Computed values

compound  space group  system  method  remark  result  experiment
FeSiAl  I4mm  -  GGA-PBEsol  -  lowest optical phonon at the zone centre (negative if imaginary) 272.6 cm⁻¹  -
Hf3Zr3CoSb2  P-62m  -  PET-OMat-S (machine-learned potential)  -  bulk modulus 115 GPa  -
BaFePtP2  F222  [110] axis strained by -4.5%, remaining dimensions unchanged  HSE  -  magnetic moment 0.00 μB per atom  -
ZnAl4As4S  R3m  -  GGA-PBEsol  doubtful  electron effective mass 0.16 electron masses  -
ScPtCoCu  Pmmm  -  PET-OMat-S (machine-learned potential)  -  formation energy -0.50 eV per atom  -
TaZn2  Fd-3m  -  WC  -  density of states within about 0.2 eV of the Fermi level 0.404 states/eV per atom  -
Ba2IrPtSe6  Fm-3m  4 GPa  HSE  -  density of states within about 0.2 eV of the Fermi level 0.704 states/eV per atom  -
Mn3Co2PtNi2  Fmm2  +2.4% equibiaxial strain in (001), other strain components zero  HSEsol  doubtful: the run may have ended in a false, metastable or unconverged electronic or spin state  magnetic moment 0.00 μB per atom  -
GaAl4BP6  Cm  +3% uniaxial strain along [010]  GFN1-xTB (tight binding)  -  volume 20.2 Å³ per atom  -
CdTiO3  P-1  on the lattice of CuTiO3  GGA-PBEsol  -  theoretical smallest direct gap 2.877 eV  unstrained CdTiO3 (Pnma): band gap 2.8 eV (powder, diffuse reflectance)
Sc2NbVO8  I-4m2  -  HSE06+BSE  -  binding energy of the lowest direct exciton 0.945 eV; energy of the lowest bright exciton 4.087 eV; refractive index at 589 nm with excitons 2.258  -
Zr5WZn2  I4/mmm  -  GGA-PBEsol  -  elastic constant C33 134.2 GPa; elastic constant C44 57.59 GPa; Poisson's ratio (Hill average) 0.365; longitudinal speed of sound in a polycrystal 4.393 km/s; transverse speed of sound in a polycrystal 2.028 km/s; elastic Debye temperature 255.6 K  -
HBr phase III  Cmc21  +2.4% biaxial strain in the (001) plane  rev-vdW-DF2  -  electron effective mass 0.38 electron masses  -
monoclinic Ga2Se3  -  [001] axis strained by +2%, remaining dimensions unchanged  r²SCAN  -  electron effective mass 0.18 electron masses  -
Sc2ZrCo3  P4/mmm  -  r²SCAN  doubtful  bulk modulus 112 GPa  -
Sr2ZrIrO6  C2/m  -  GGA-PBEsol  without LO-TO splitting  highest zone-center phonon 810 cm⁻¹  -
CrFCl2  Immm  ε_biax = +1% in the (001) plane  rev-vdW-DF2  -  hole mass (harmonic mean over directions) 3.324 m_e; largest spin moment on one atom 2.831 μB; energy relative to the unstrained cell 1.678 meV/atom; mean in-plane stress, positive in tension 1.624 GPa  -
Ca2MnO3  Immm  +2.4% uniaxial strain along [010]  HSE  -  theoretical band gap 4.02 eV  -
rock-salt HgS  Fm-3m  -  HSE  -  density of states within about 0.2 eV of the Fermi level 0.351 states/eV per atom; mean Fermi velocity 4.883 10⁵ m/s  -
Cu2InAlSSe3  P1  -  PET-OMAD-S (machine-learned potential)  -  bulk modulus 68 GPa  -
Cd5S4Se  R3m  +1% biaxial strain in the (0001) plane, other dimensions held  GGA-PBEsol  -  hole mass (harmonic mean over directions) 0.287 m_e; energy relative to the unstrained cell 1.635 meV/atom; mean in-plane stress, positive in tension 1.305 GPa  -
orthorhombic GeSe  -  ε_[010] = -0.75%, uniaxial  DFT-LDA  -  hole mass (harmonic mean over directions) 1.155 m_e  -
Ti5Te4  I4/m  +1.6% equibiaxial strain in (100), other strain components zero  r²SCAN  -  mean distance to the nearest neighbour 2.815 Å; shortest distance from Ti to its first shell of neighbours 2.800 Å; longest distance from Ti to its first shell of neighbours 2.976 Å  -
AgCu2AsTe3S  Cm  -  GGA-PBEsol  -  volume 24.9 Å³ per atom  -